- InGa2AlAs4 (space group P-4m2), on the lattice of InGa2AlP4: GLLB-SC hole effective mass m_h* harmonically averaged over directions 0.193 m₀
- hexagonal yttria (space group #164): PET-OMAD-S (machine-learned potential) (remark: without LO-TO splitting) highest-frequency Γ mode without LO–TO splitting 498 cm⁻¹ [experiment: Y2O3 (Ia-3): highest zone-centre phonon = 592 cm⁻¹ (powder, Raman)]